Simulation summary

With r2SCAN+rVV10, we obtain for KY3O4F2 [P-3m1] a calculated minimum direct band gap of 4.22 eV. With HSE06 hybrid DFT, we obtain for zinc silicon diphosphide (ZnSiP2) [P-4m2] a calculated minimum direct band gap of 1.46 eV. Experimentally, ZnSiP2 (I-42d) has a smallest direct gap of 2.96 eV (300 K, electroreflectance). With r2SCAN meta-GGA, we obtain for Mg3N2 [Ia-3] a calculated minimum direct band gap of 2.22 eV. As measured, it has a band gap of 2.8 eV (anti-bixbyite). With HSE06 hybrid DFT, we obtain for Mg3Y6O2N2Se6F2 [P-1] a calculated minimum direct band gap of 2.81 eV. Calculations on Be2MnP2 [P-3m1] with HSE06 hybrid DFT yield a calculated minimum direct band gap of 2.01 eV. With r2SCAN+U, we obtain for bixbyite In2O3 [Ia-3] a calculated minimum direct band gap of 1.66 eV. Experimentally, In2O3 (Ia-3) has a band gap of 2.6 eV. Calculations on Mg2SrB30C6N24 [P-3] with r2SCAN meta-GGA yield a calculated minimum direct band gap of 1.10 eV. Calculations on BiAl(BO3)2 [P-31c] with HSE06 hybrid DFT yield a calculated minimum direct band gap of 5.63 eV and a calculated band gap in the presence of spin-orbit coupling of 4.42 eV. Calculations on TaCu6O8Cl [Fm-3m] with r2SCAN+U+rVV10 yield a calculated minimum direct band gap of 0.90 eV. Calculations on SiOS3 [R-3] with HSE06 hybrid DFT yield a calculated minimum direct band gap of 3.35 eV. Calculations on NKN (KNaNb2O6) [Amm2] with HSE06 hybrid DFT yield a calculated minimum direct band gap of 3.86 eV. With HSE06 hybrid DFT, we obtain for TiPbO4 [P2/c] a calculated minimum direct band gap of 3.34 eV and a calculated band gap in the presence of spin-orbit coupling of 3.06 eV. With HSE06 hybrid DFT, we obtain for Ga2(CO3)3 [R-3c] a calculated minimum direct band gap of 6.13 eV, a calculated band gap in the presence of spin-orbit coupling of 6.13 eV, a density ρ of 3.36 g/cm^3 and a formation energy ΔEcp relative to the most competing phases of 53 meV/atom. With HSE06 hybrid DFT, we obtain for Ca2LaAl3Sn2O12 [I41/acd] a calculated minimum direct band gap of 5.55 eV and a calculated band gap in the presence of spin-orbit coupling of 5.55 eV. Calculations on Te3S2O15 [C2/c] with HSE06 hybrid DFT yield a calculated minimum direct band gap of 2.08 eV. With r2SCAN+U, we obtain for Pd5Ni2O12 [P2/m] a calculated minimum direct band gap of 0.95 eV. Calculations on GaOHF2 [Pnma] with HSE06 hybrid DFT yield a calculated minimum direct band gap of 6.28 eV and a calculated band gap in the presence of spin-orbit coupling of 6.27 eV. Calculations on niobium(IV) fluoride (NbF4) [I4/mmm] with HSE06 hybrid DFT yield a calculated minimum direct band gap of 2.65 eV and a calculated band gap in the presence of spin-orbit coupling of 2.43 eV. With r2SCANh, we obtain for Zn2MgRb2Si2H10 [P-1] a calculated minimum direct band gap of 3.17 eV, a density ρ of 2.46 g/cm^3 and a formation energy ΔEcp relative to the most competing phases of 21 meV/atom. With HSE06 hybrid DFT, we obtain for CdLaB5O10 [P21/c] a calculated minimum direct band gap of 6.52 eV. With HSE06 hybrid DFT, we obtain for BeAg2SiO4 [Pca21] a calculated minimum direct band gap of 2.33 eV, a calculated band gap in the presence of spin-orbit coupling of 2.31 eV, a density ρ of 5.87 g/cm^3 and a formation energy ΔEcp relative to the most competing phases of 33 meV/atom. With HSE06 hybrid DFT, we obtain for Na3SbO [P21] a calculated minimum direct band gap of 1.34 eV and a calculated band gap in the presence of spin-orbit coupling of 1.16 eV. Calculations on nickelic oxide (Ni2O3) [R-3] with r2SCAN meta-GGA yield a calculated minimum direct band gap of 0.92 eV. Calculations on zinc-blende beryllium monosulfide [F-43m] with HSE06 hybrid DFT yield a calculated minimum direct band gap of 6.80 eV. Calculations on scandium sesquiselenide (Sc2Se3) [R-3c] with HSE06 hybrid DFT yield a calculated minimum direct band gap of 2.12 eV and a calculated band gap in the presence of spin-orbit coupling of 1.87 eV. As measured, Sc2Se3 (Fddd) has a band gap of 2.13 eV. Calculations on SbSiTe3 [R-3] with HSE06 hybrid DFT yield a calculated minimum direct band gap of 0.98 eV and a calculated band gap in the presence of spin-orbit coupling of 0.71 eV. When it is measured, the band gap is 0.6 eV (powder, optical absorption edge). With HSE06 hybrid DFT, we obtain for MgBeSi2P4 [I-4] a calculated minimum direct band gap of 1.96 eV and a density ρ of 2.37 g/cm^3. Calculations on Al2MgSe4 [I-4] with HSE06 hybrid DFT yield a calculated minimum direct band gap of 3.79 eV and a calculated band gap in the presence of spin-orbit coupling of 3.66 eV. Calculations on half-Heusler IrHfAs with HSE06 hybrid DFT yield a calculated minimum direct band gap of 0.18 eV and a calculated band gap in the presence of spin-orbit coupling of 0.00 eV. Calculations on WSi2N4 [P63/mmc] with r2SCAN meta-GGA yield a calculated minimum direct band gap of 2.56 eV. With HSE06 hybrid DFT, we obtain for AlAgLi2As2 [I-42d] a calculated minimum direct band gap of 1.67 eV and a calculated band gap in the presence of spin-orbit coupling of 1.61 eV. Calculations on Sc6TeO12 [R-3] with r2SCAN meta-GGA yield a calculated minimum direct band gap of 4.31 eV.